Computed values

| compound | symmetry | case | method | remark | result | experiment |
|---|---|---|---|---|---|---|
| Fe3Ga | Immm | uniaxial strain ε = +2% along [010] | SCAN | - | DOS near EF (about ±0.2 eV) 0.478 states/eV per atom; average electron speed at the Fermi level 4.646 10⁵ m/s; spin polarization near EF -31.62 %; maximum site-projected spin moment 2.639 Bohr magnetons | unstrained Fe3Ga (Fm-3m): ordered moment = 1.7 μB (for Fe) |
| AgNbSe3 | Cmcm | - | LDA | - | DOS near EF (about ±0.2 eV) 0.123 states/eV per atom | - |
| ZnAu3 | Pm-3m | - | PET-OMAD-S (machine-learned potential) | - | Hill-averaged shear modulus GH 23.44 GPa; Hill Young's modulus EH 66.86 GPa; elastic stiffness coefficient c11 175.0 GPa; elastic stiffness coefficient c12 139.2 GPa; elastic stiffness coefficient c44 28.07 GPa; Poisson's ratio (Hill) 0.426 | - |
| Zr2S3Se | P-3m1 | - | rVV10 | - | volume 23.9 A^3/atom | - |
| CrSnO2 | P63/mmc | - | r2SCAN+rVV10 | - | net spin moment 0.74 μB per atom | - |
| AgCuGa2Te3S | Cm | - | HISS | - | volume 26.3 A^3/atom | - |
| TiCuAl4 | I4/mmm | - | WC | - | DOS near EF (about ±0.2 eV) 0.941 states/eV per atom | - |
| Fe3Pt3Sb2As | P-6 | - | PET-OMat-S (machine-learned potential) | - | lowest optical-branch frequency at the BZ center (negative for an imaginary mode) -45.42 cm⁻¹ | - |
| HfMoSn | I4/mmm | - | PET-MAD-S 1.6 (machine-learned potential) | doubtful: the cell is unstable against strain in DFT | bulk modulus B 115 GPa | - |
| Rb2Sn2PSb | P3m1 | - | HSE06 | - | enthalpy of formation -0.33 eV/atom | - |
| TiAuGa | F-43m | - | PBEsol | doubtful | mean electronic dielectric constant ε∞ 24.65; directionally averaged long-wavelength refractive index 4.964 | - |
| PdAu | C2/m | - | WC | - | calculated band gap 0.00 eV | - |